How well do first-principles methods describe CaIn2S4 (Fd-3m)?

Volume: calculated: SevenNet-0+D3(BJ) (machine-learned potential) 24.65 Å³/atom; DFT (PBEsol) 24.37 Å³/atom; r2SCAN meta-GGA 24.83 Å³/atom; HSEsol 24.14 Å³/atom | lab: 22.33 Å³/atom (diffraction)